Simulation summary

## NiAs-type AlP [#194]
WC results
volume per atom: 16.0 Å3/atom

## AlSn$_3$V$_{12}$ [#47], (100) plane strained biaxially by +1.5%
PET-OMat-S (machine-learned potential) results
volume per atom: 15.1 Å3/atom

## SSe$_3$SnZr [#156], (0001) plane strained biaxially by -1%
PBE+D3(BJ) results
volume per atom: 24.1 Å3/atom

## Co$_3$Ru [#187]
PET-OMat-S (machine-learned potential) results
volume per atom: 11.7 Å3/atom

## PtSi$_2$Ti [#31], (001) plane strained biaxially by +0.75%
GGA-PBE results
volume per atom: 14.7 Å3/atom

## ordered Hf$_{0.5}$Ti$_{0.5}$O$_2$ [#7], (001) plane strained biaxially by -1%
PET-OMat-S (machine-learned potential) results
volume per atom: 10.9 Å3/atom

## FeSi-type GaPt
GGA-PBE results
volume per atom: 15.4 Å3/atom

## Al$_6$Se$_7$ [#11]
LDA results
volume per atom: 20.3 Å3/atom

## C$_2$HfSi [#186]
PET-OMat-S (machine-learned potential) results
volume per atom: 13.4 Å3/atom

## In3AlP2As2 [Cm]
vdW-DF-C09 results
volume per atom: 26.0 Å3/atom

## ordered In$_{0.8}$Ga$_{0.2}$Sb [#160], uniaxially strained by +0.5% along [11-20]
GGA-PBE results
volume per atom: 35.3 Å3/atom

## AgCu$_2$Sn [#225], (111) plane strained biaxially by +4.5%
PET-MAD-S 1.6 (machine-learned potential) results
volume per atom: 16.7 Å3/atom

## ordered Ga$_{0.5}$Al$_{0.5}$P$_{0.5}$Sb$_{0.5}$ [#160]
rev-vdW-DF2 results
volume per atom: 25.1 Å3/atom

## BiBrPbZn [#187]
LDA results
volume per atom: 27.5 Å3/atom

## Br$_4$P$_4$V$_5$ [#8], (001) plane strained biaxially by +2%
LDA results
volume per atom: 17.6 Å3/atom

## PbSi4C5 [R3m], +2.4% biaxial strain in the (0001) plane
GFN1-xTB (tight binding) results
volume per atom: 12.8 Å3/atom

## Tb3Co2Ge3 [Cmcm]
GGA-PBE results
volume per atom: 19.3 Å3/atom

## ordered Cd$_{0.25}$Zn$_{0.75}$S$_{0.75}$Se$_{0.25}$ [#6], (001) plane strained biaxially by +0.5%
GGA-PBEsol results
volume per atom: 21.4 Å3/atom

## Eu2STe [P4/mmm]
PBE+U results
volume per atom: 32.3 Å3/atom

## CrHfN$_3$Zr [#44], under 6 GPa
SevenNet-l3i5 (machine-learned potential) results
volume per atom: 10.8 Å3/atom

## ordered Ta$_{0.5}$Nb$_{0.5}$Se$_4$ [#89], (001) plane strained biaxially by -1.5%
GGA-PBE results
volume per atom: 22.6 Å3/atom

## CaGeS$_2$ [#166]
GGA-PBEsol results
volume per atom: 21.1 Å3/atom

## Zn3S2Te [P3m1]
GGA-PBEsol results
volume per atom: 21.9 Å3/atom

## orthorhombic CaCl$_2$ [#58]
GGA-PBEsol results
remark: doubtful: the cell may not be fully relaxed
volume per atom: 27.6 Å3/atom
observed: volume = 28.09 Å³/atom (diffraction)